DFT results

PBEsol gives Nb$_{3}$W$_{5}$ (space group I-4m2, #119) a bulk modulus of 270 GPa.
M05 predicts that ordered Cd$_{0.4}$Zn$_{0.6}$Te (space group I-4m2, #119) (+1.2% shear strain between [100] and [001]) has a theoretical band gap of 2.56 eV. Experimentally, Cd0.4Zn0.6Te (alloy, zincblende, F-43m) has an optical gap of 1.7 eV (film, direct, thermally evaporated, annealed at 400 C in Ar, UV-VIS-NIR spectroscopy).
r2SCAN predicts that YLuO$_{3}$ (space group Pnma, #62) (+4.5% biaxial strain in the (001) plane, other dimensions held) has a strain energy E$_{s}$ of 58.42 meV/atom and an average in-plane stress (σ$_{xx}$ + σ$_{yy}$)/2 (tensile > 0) of 13.87 GPa.
PET-OMat-S (machine-learned potential) predicts that Hf$_{4}$SnPbAs$_{6}$ (space group I-42m, #121) has a bulk modulus of 101 GPa.
LDA predicts that Rb$_{2}$NaP (space group P6$_{3}$/mmc, #194) has a lowest q = 0 optical phonon frequency ν$_{opt}$ (minus sign if imaginary) of 53.77 cm^-1.
HSE06 gives Y$_{2}$PdNiAl$_{4}$ (space group Amm2, #38) (on the lattice of Y2PdAuAl4) a theoretical band gap of 0.00 eV.
optB88-vdW gives IrPt$_{2}$ (space group I4/mmm, #139) a density of states within about 0.2 eV of the Fermi energy of 1.862 states/eV per atom and an average Fermi velocity of 3.510 10⁵ m/s.
r2SCAN gives rock-salt CaO (space group Fm-3m) (+1.5% shear strain between [110] and [001]) (remark: without LO-TO splitting) a highest Γ-point phonon frequency of 292 cm^-1. As measured, unstrained CaO (Fm-3m) has a highest zone-centre phonon of 311 cm⁻¹.
HSE06 gives Mg$_{2}$HgZnS$_{4}$ (space group P3m1, #156) a theoretical band gap of 2.13 eV.
MACE-MPA-0 (machine-learned potential) predicts that manganese aluminum boride MAB phase (+3% biaxial strain in the (001) plane) (remark: without LO-TO splitting) has a highest Γ-point phonon frequency of 738 cm^-1.
PBEsol predicts that MgPt$_{3}$Se$_{8}$ (space group R-3m, #166) (remark: doubtful: it includes the strain energy of another functional's geometry) has a formation energy per atom of -0.37 eV/atom.
r2SCAN predicts that HfPd2Al (space group P63/mmc) has an a-axis length of 4.265 Å, a lattice constant c of 8.539 Å, a density of 10.32 g/cc and a mean nearest-neighbour (NN) spacing of 2.636 Å.